First-principles data

Q: What does DFT (PBE) give for ZrSiC2 in P3m1?
A: The harmonic mean of the directional hole effective masses is 0.352 m₀.

Q: What does GW (G₀W₀@PBEsol) give for rock-salt CaSe (under biaxial strain of +1% in the (001) plane)?
A: The calculated Eg (direct) is 4.581 eV.
In the lab, unstrained CaSe (Fm-3m) shows a smallest direct gap of 4.9 eV (at an unstated temperature).

Task: estimate the DFT (r2SCAN) result for SrMg2Sb2 in P-3m1 (-1% biaxial strain in the (0001) plane).
Answer: average volume per atom 30.0 Å³/atom
When unstrained SrMg2Sb2 (P-3m1) is measured, the volume is 29.96 Å³/atom (diffraction).

Q: What does PET-OMAD-S (machine-learned potential) give for TiTa2NbC4 in I-4m2?
A: The lowest optical-branch frequency at the BZ center (negative for an imaginary mode) is 130.8 cm⁻¹.

Task: estimate the DFT (r2SCAN) result for Ti2RuMo in P4/mmm.
Answer: formation enthalpy -0.45 eV/atom

Q: What does revPBE give for RbN2 in I4/mmm?
A: The average DOS within approximately ±0.2 eV of the Fermi level is 0.664 states/eV per atom and the ⟨vF⟩ is 3.296 10⁵ m/s.

Task: estimate the DFT (PBEsol) result for ZrVN in P4/nmm.
Answer: calculated band gap 0.00 eV

Task: estimate the DFT (r2SCAN) result for hcp Lu.
Answer: average volume per atom 29.0 Å³/atom
Experiment gives it a volume of 29.69 Å³/atom (diffraction).